Simulation summary

With HSE06 hybrid DFT, we obtain for the (110) surface of RhCo2Ni2Al5 [P4/mmm] (4.0 Å film) a work function of 4.7 eV.
Calculations on monoclinic MnPd10(100) surface [C2/m, #12] (13.4 Å film) with r2SCAN meta-GGA yield a magnetic moment of 0.7 μB/atom.
Calculations on the (110) surface of Rh4Cu [I4/m] (12.6 Å film) with r2SCAN meta-GGA yield a density of states within about 0.2 eV of the Fermi level of 1.291 states/eV per atom.
With HSE06 hybrid DFT, we obtain for the (110) surface of Ba4MgIn [P4/mmm] (6.0 Å film) a calculated band gap of 0.0 eV.
With HSEsol, we obtain for CaCdI4 [C2/m] a calculated band gap of 3.3 eV.
Calculations on monoclinic V4Rh(001) surface [C2/m, #12] (13.1 Å film) with HISS (remark: doubtful: it includes the strain energy of another functional's geometry) yield a surface energy of 3.0 J/m2.
Calculations on Suzuki-type Li6FeCl8 with r2SCAN meta-GGA yield a lattice constant a of 10.20 Å. Experiment gives it a = 10.293 Å (powder, X-ray diffraction).
With HSE03, we obtain for tetragonal Hf3MnIr2(110) surface [P4/mmm, #123] (4.6 Å film) a calculated band gap of 0.0 eV.